Calculated properties

Within PET-OMat-S (machine-learned potential), GeCSi6 (Cm) is found to have a V/N of 18 Å³/atom. Within r2SCAN+D3(BJ)-ATM, Sr2HfNbO6 (P4/mmm) (at 6 GPa) is found to have a V/N of 13 Å³/atom. Within MACE-MPA-0 (machine-learned potential), ordered CuIn0.5Al0.5O2 (No. 166) (+1% strain applied along the [0001] axis) is found to have a V/N of 12 Å³/atom. Within GGA-PBEsol, Ag2In2SbSn (No. 115) is found to have a V/N of 24 Å³/atom. MoSi4Ti2Zr (No. 6) was studied in MACE-MPA-0 (machine-learned potential), where its V/N equals 15 Å³/atom. Within GGA-PBEsol, CaFeH6Mg (No. 216) (-0.75% equibiaxial strain in (110)) is found to have a V/N of 8 Å³/atom. Al2As3Ga3N2 (No. 160) (-2.25% strain applied along the [0001] axis) was studied in MACE-MPA-0 (machine-learned potential), where its V/N equals 18 Å³/atom. ordered In0.6Al0.4P0.6As0.4 (No. 8) was studied in GGA-PBEsol, where its V/N equals 24 Å³/atom. MoVN2 (P4/mmm) was studied in MACE-MPA-0 (machine-learned potential), where its V/N equals 9 Å³/atom. Co3Mn (No. 221) (-0.5% equibiaxial strain in (001)) was studied in GGA-PBEsol (remark: doubtful), where its V/N equals 10 Å³/atom. cubic O3SrZr was studied in PET-MAD-S 1.6+D3(BJ) (machine-learned potential), where its V/N equals 14 Å³/atom. When O3SrZr (Pnma) is measured, the volume is 13.79 Å³/atom (diffraction). Ge2LaMn2 (No. 139) (-4.5% equibiaxial strain in (001)) was studied in MACE-MPA-0 (machine-learned potential), where its V/N equals 18 Å³/atom. PtS8Sn2Ti (No. 10) (-0.75% strain applied along the [100] axis) was studied in PBE+D3(BJ), where its V/N equals 20 Å³/atom. O6Si2Zr (No. 21) was studied in r²SCAN, where its V/N equals 17 Å³/atom. Within PBE+U, Gd2Cu6As5 (I4/mmm) is found to have a V/N of 18 Å³/atom. Within GGA-PBEsol, CN2Nb3 (No. 12) (-1.5% equibiaxial strain in (001)) is found to have a V/N of 10 Å³/atom. bct Sn (No. 139) (-2.4% equibiaxial strain in (110)) was studied in PET-OMat-S (machine-learned potential), where its V/N equals 27 Å³/atom. Measurements on unstrained Sn (I4/mmm) find a volume of 29.51 Å³/atom (diffraction). Within GGA-PBE, delta-TaN (Fm-3m) is found to have a V/N of 11 Å³/atom. As measured, TaN (P6/mmm) has a volume of 11.31 Å³/atom (diffraction). Within GGA-PBEsol, AlN7Sc6 (No. 166) is found to have a V/N of 11 Å³/atom. Within r2SCAN+D3(BJ), BrNZr (No. 59) (+1.6% equibiaxial strain in (001)) is found to have a V/N of 22 Å³/atom. Experiment gives unstrained BrNZr (Pmmn) a volume of 21.37 Å³/atom (diffraction). HfN6Ti2W3 (No. 156) (+1% equibiaxial strain in (0001)) was studied in GGA-PBEsol, where its V/N equals 10 Å³/atom. HfNiPd2Si4 (No. 6) was studied in GGA-PBEsol, where its V/N equals 15 Å³/atom. ordered GeZr0.5Ti0.5O3 (No. 99) was studied in MACE-MPA-0 (machine-learned potential), where its V/N equals 14 Å³/atom. Within MACE-MPA-0 (machine-learned potential), CoNi (No. 74) is found to have a V/N of 11 Å³/atom. Within GGA-PBEsol, Co8Ti3W (No. 160) is found to have a V/N of 12 Å³/atom. Within SevenNet-0 (machine-learned potential), ordered Mg0.5Zn0.5SnO3 (No. 146) (+1.2% equibiaxial strain in (0001)) is found to have a V/N of 12 Å³/atom. Cu2O8SSe (No. 38) (-2% equibiaxial strain in (001)) was studied in PET-OMat-S+D3(BJ) (machine-learned potential), where its V/N equals 11 Å³/atom. SrCaRu2O6 (I-42m) (-1.6% biaxial strain in the (001) plane) was studied in r²SCAN, where its V/N equals 12 Å³/atom. SrAl4 (I4/mmm) was studied in GGA-PBEsol, where its V/N equals 22 Å³/atom. GeO6Si2 (No. 5) (+1% equibiaxial strain in (100)) was studied in SevenNet-0+D3(BJ) (machine-learned potential), where its V/N equals 13 Å³/atom. Co2Fe3Ni (No. 123) (-1.2% equibiaxial strain in (001)) was studied in AM05, where its V/N equals 11 Å³/atom. Within r²SCAN, GePb (No. 194) (external pressure of 4.5 GPa) is found to have a V/N of 25 Å³/atom.